According to GGA-PBEsol, TiSiC2 (P3m1) (+3% biaxial strain in the (0001) plane) has a strain normal to the (0001) plane of -1.890 %. At the MACE-MPA-0 (machine-learned potential) level, CdHg5Te6 (P31m) (remark: without LO-TO splitting) shows a highest zone-center phonon of 129 cm⁻¹. According to AM05, HfSnO4 (Cmmm) (remark: doubtful: it includes the strain energy of another functional's geometry) has a formation energy of -2.56 eV per atom. At the RPBE level, LiCl (P63mc) (+1.6% uniaxial strain along [0001]) shows a volume of 22.8 Å³ per atom. In the lab, unstrained LiCl (Fm-3m) shows a volume of 17.00 Å³/atom (diffraction). At the LAK level, InAl3P2Sb2 (R3m) shows an electron effective mass of 0.20 electron masses. At the rev-vdW-DF2 level, NbTaS2Se2 (P3m1) (+3% isotropic strain within the (0001) plane) shows a density of states within about 0.2 eV of the Fermi level of 0.905 states/eV per atom, an energy relative to the unstrained cell of 23.79 meV/atom and a mean in-plane stress, positive in tension of 5.765 GPa. According to TPSS, Mn2SSe (C222) (remark: doubtful) has a hole mass (harmonic mean over directions) of 1.719 m_e. According to HSE, MgMnF4 (Cmmm) (+1% uniaxial strain parallel to [010]) has a theoretical band gap of 5.14 eV. According to r²SCAN, HgNO3 (R3m) has a formation energy of -0.15 eV per atom. According to GGA-PBE, Sr3Ru2SnO9 (Cmmm) (+0.75% isotropic strain within the (001) plane) has a density of states within about 0.4 eV of the Fermi level of 0.317 states/eV per atom, a spin polarisation near the Fermi level of -22.89 %, a largest spin moment on one atom of 1.426 μB and a mean in-plane stress, positive in tension of 2.515 GPa. At the optB88-vdW level, ZrHfO4 (I-4m2) (+3% equibiaxial strain in (001), other strain components zero) shows an electron effective mass of 0.68 electron masses. At the revPBE level, titanium (Ti) (Im-3m) (remark: doubtful: the cell is unstable against strain in DFT) shows an elastic constant C11 of 90.39 GPa, an elastic constant C12 of 111.5 GPa and an elastic constant C44 of 41.73 GPa. According to MACE-MPA-0+D3(BJ) (machine-learned potential), MgCdZn3S5 (R3m) has a bulk modulus of 69 GPa. At the GGA-PBEsol level, HfMoSi (Pnma) (+4.5% isotropic strain within the (001) plane) shows a longest distance from Si to its first shell of neighbours of 2.861 Å and a strain normal to the (001) plane of -2.731 %. According to MACE-MPA-0 (machine-learned potential), NbSiC2 (P3m1) has a formation energy of 0.07 eV per atom. According to HSE, LaYAl2O6 (Imm2) has a theoretical smallest direct gap of 5.773 eV. At the MACE-MPA-0 (machine-learned potential) level, Ru2Ge3 (I4/mmm) (remark: without LO-TO splitting) shows a highest zone-center phonon of 219 cm⁻¹. According to LDA, lead scandium niobate (Pb2ScNbO6) (P4/mmm) (remark: doubtful) has a hole mass (harmonic mean over directions) of 0.463 m_e. At the GGA-PBEsol level, Pb2BiTaO6 (P4/mmm) (pressurized to 9 GPa) shows a theoretical band gap of 0.00 eV. At the rev-vdW-DF2 level, Ga4SiO8 (C2/m) (pressurized to 1.5 GPa) shows an electron effective mass of 0.29 electron masses. According to optB88-vdW, niobium arsenide (NbAs) (P-6m2) (remark: without LO-TO splitting) has a highest zone-center phonon of 251 cm⁻¹. Measurements on NbAs (non-centrosymmetric body-centred tetragonal (NbAs type), I41md) find a highest zone-centre phonon of 268.2 cm⁻¹ (single crystal, 300 K, polarized micro-Raman). According to LDA, AgCu3O2 (Cmce) (-2% isotropic strain within the (001) plane) has a theoretical band gap of 0.47 eV. According to LDA, TaSiC2 (P63mc) has a formation energy of 0.11 eV per atom. According to LDA, calcium hexaboride (CaB6) (Pm-3m) (-2.25% uniaxial strain parallel to [001]) has an energy relative to the unstrained cell of 7.346 meV/atom and a uniaxial stress, positive in tension of -10.85 GPa. According to GGA-PBE, α-Si3N4 (P31c) (-1.6% uniaxial strain along [11-20]) has a mean transverse strain of 0.390 %. According to PW91, Li2InPTe (P4/mmm) has a theoretical band gap of 0.00 eV. At the MACE-MPA-0 (machine-learned potential) level, RuNiCu2 (R3m) shows a formation energy of 0.13 eV per atom. At the PET-OMat-S (machine-learned potential) level, Mg3SnS2Te2 (P4/mmm) shows a bulk modulus of 47 GPa. At the PET-OMAD-S (machine-learned potential) level, LiSi2C4 (Amm2) (remark: without LO-TO splitting) shows a highest zone-center phonon of 1308 cm⁻¹. At the GGA-PBE level, Ruddlesden–Popper Li2SrNb2O7 (I4/mmm) (-1% isotropic strain within the (001) plane) shows a hole mass (harmonic mean over directions) of 1.758 m_e, an energy relative to the unstrained cell of 2.407 meV/atom and a mean in-plane stress, positive in tension of -3.218 GPa. At the MACE-MPA-0+D3(BJ) (machine-learned potential) level, Al4TeSeS2 (P3m1) (+1% uniaxial strain parallel to [11-20]) shows an energy relative to the unstrained cell of 0.404 meV/atom and a uniaxial stress, positive in tension of 0.510 GPa. At the PET-OMAD-S (machine-learned potential) level, NaGaSi2O6 clinopyroxene (+0.75% uniaxial strain parallel to [100]) shows an energy relative to the unstrained cell of 0.279 meV/atom and a uniaxial stress, positive in tension of 1.149 GPa.